Calculated properties

r²SCAN+U+rVV10 predicts that RbFeO2 (No. 33) has a net magnetization of 0.00 μ_B/atom.
PBE predicts that ZrOSe (No. 62) has a net magnetization of 0.00 μ_B/atom.
r²SCAN+rVV10 predicts that Co3CrO8H4 (R3) has a net magnetization of 0.19 μ_B/atom.
r²SCAN+U gives orthorhombic FeGaO3 a net magnetization of 0.00 μ_B/atom. Experiment gives it a saturation moment per atom of 0.09 μB (orthorhombic Pc2_1n, ceramic, 5 K, vibrating sample magnetometry).
r2SCAN predicts that Co3Ga2Sn (No. 65) (remark: the magnetic order is undecided) has a net magnetization of 0.00 μ_B/atom.
r2SCAN predicts that cementite (Fe3C) (Pnma) has a net magnetization of 1.40 μ_B/atom. As measured, Fe3C (Pnma) has a saturation moment per atom of 1.2 μB (cementite, 291 K, average per Fe atom at 18 C).
PBE gives K2SeO3 (No. 164) a net magnetization of 0.00 μ_B/atom.
r²SCAN+U gives Sr2FeTaO6 (I4/m) a net magnetization of 0.00 μ_B/atom.
r²SCAN0 gives SiS2 (I4/mcm) a net magnetization of 0.00 μ_B/atom.
r²SCAN+U predicts that AgCoF5 (No. 15) has a net magnetization of 0.00 μ_B/atom.
r²SCAN+rVV10 predicts that FeIBrF (No. 105) has a net magnetization of 0.00 μ_B/atom.
PBE gives DyMg5 (No. 11) (remark: 4f moments left out) a net magnetization of 0.00 μ_B/atom.
r²SCAN+rVV10 gives Mg2MnN2 (No. 139) a net magnetization of 0.00 μ_B/atom.
r²SCAN+rVV10 predicts that LiRuBrF5 (No. 85) has a net magnetization of 0.00 μ_B/atom.
r²SCAN+rVV10 gives InSeI (No. 186) a net magnetization of 0.00 μ_B/atom.
r2SCAN gives CsAu3S2 (No. 194) a net magnetization of 0.00 μ_B/atom.
r²SCAN+rVV10 gives TlTaN2Br6 (I-4m2) a net magnetization of 0.00 μ_B/atom.
r²SCAN+rVV10 gives CuIrS4 (No. 14) a net magnetization of 0.00 μ_B/atom.
r²SCAN+D4 gives SbSCl7 (No. 2) a net magnetization of 0.00 μ_B/atom.
r2SCAN gives NaPrPt2 (No. 225) (remark: 4f moments left out) a net magnetization of 0.00 μ_B/atom.
PBE predicts that Ag2BaSnS4 (No. 23) has a net magnetization of 0.00 μ_B/atom.
r²SCAN+rVV10 predicts that YMoSbO6 (No. 113) has a net magnetization of 0.00 μ_B/atom.
r²SCAN+rVV10 gives BaSb2O4 (C2/c) a net magnetization of 0.00 μ_B/atom.
HSE06+D3 predicts that CuSbSCl2 (No. 36) has a net magnetization of 0.00 μ_B/atom.